Simulation summary

| Formula | Symmetry | Case | Method | Remark | Theoretical bandgap energy [eV] | lab value |
|---|---|---|---|---|---|---|
| W2SSeTe2 | P3m1 | - | GW (G0W0@r²SCAN) | - | 0.69 | - |
| Zr₅CdPb₃ | #193 | - | r²SCAN | - | 0.00 | - |
| HfCoSi | #62 | +1.2% (001) biaxial strain | r²SCAN | - | 0.00 | - |
| Ta₂W₃Ru₄ | #164 | - | HISS | - | 0.00 | - |
| PdSBr | #12 | +1.5% (001) biaxial strain | HSE12 | - | 1.70 | - |
| NiFe3 | R-3m | - | DFT-LDA | - | 0.00 | - |
| InSnSe | #166 | - | r²SCAN+D3(BJ) | - | 0.00 | - |
| zinc blende HgS | - | uniaxial [111] strain of -3.6%, laterally clamped | sX-LDA | - | 0.22 | HgS (F-43m): optical gap = 0.54 eV (film, absorption edge from transmission and reflection) |
| HfMoSn2Se8 | C2/m | -2.25% biaxial strain in the (010) plane | HSE | - | 0.00 | - |
| PtPdZnGa | #99 | lattice fixed to that of PtPdAgGa | HSEsol | - | 0.00 | - |
| MgMnSTe | #123 | - | r²SCAN | not the ground state | 0.00 | - |
| IrAlO₄ | #109 | - | DFT-LDA | - | 0.00 | - |